orthorhombic Li10Ti2Si3O15 (Cmc21) by HSE → calculated lowest direct bandgap 5.66 eV
WO3 (Cmcm) by HSE → calculated lowest direct bandgap 2.76 eV; vs measured: WO3 (P21/c): smallest direct gap 3.5 eV (direct optical gap, photoelectrochemical)
trigonal molybdenum(IV) selenide (P31m) by HSE → calculated lowest direct bandgap 0.90 eV; vs measured: MoSe2 (P63/mmc): smallest direct gap 1.54 eV (spectroscopic ellipsometry)
scheelite-type rubidium perrhenate by HSE → calculated lowest direct bandgap 5.82 eV
monoclinic KCuAu2S2 (P21/m) by HSE → calculated lowest direct bandgap 2.33 eV
rhombohedral Na2Li2MgP2 (R-3m) by r2SCAN+rVV10 → calculated lowest direct bandgap 1.79 eV
tetragonal mercury(II) iodide (I-42d) by HSE → calculated lowest direct bandgap 2.35 eV; vs measured: HgI2 (red tetragonal, P42/nmc): band gap 2.1 eV (300 K)
tetragonal Zn5O4Cl2 (P-4m2) by HSE → calculated lowest direct bandgap 2.72 eV
tetragonal CrSI (P42/mmc) by HSE → calculated lowest direct bandgap 0.92 eV
Cs2PtI6 (Fm-3m) by HSE → calculated lowest direct bandgap 1.36 eV; vs measured: optical gap 1.3 eV (powder, UV-vis-NIR with integrating sphere)
orthorhombic Tl2SnO3 (Pnma) by HSE → calculated lowest direct bandgap 2.27 eV, calculated SOC-corrected band gap 2.14 eV
orthorhombic KInCl4 (Cmcm) by r²SCAN → calculated lowest direct bandgap 4.37 eV
rhombohedral lanthanum tungsten nitride (R3c) by r²SCAN → calculated lowest direct bandgap 1.70 eV; vs measured: smallest direct gap 2.2 eV (powder)
dolomite-type SrSn(BO3)2 (R-3) by r2SCAN+rVV10 → calculated lowest direct bandgap 5.17 eV
trigonal tungsten sulfide selenide (P-3m1) by HSE → calculated lowest direct bandgap 2.11 eV; vs measured: WSeS (alloy, P63/mmc): optical gap 1.77 eV (1 layer, micro-photoluminescence peak)
orthorhombic strontium pyrotantalate (Cmc21) by HSE → calculated lowest direct bandgap 4.49 eV; vs measured: Sr2Ta2O7 (Cmcm): band gap 4.5 eV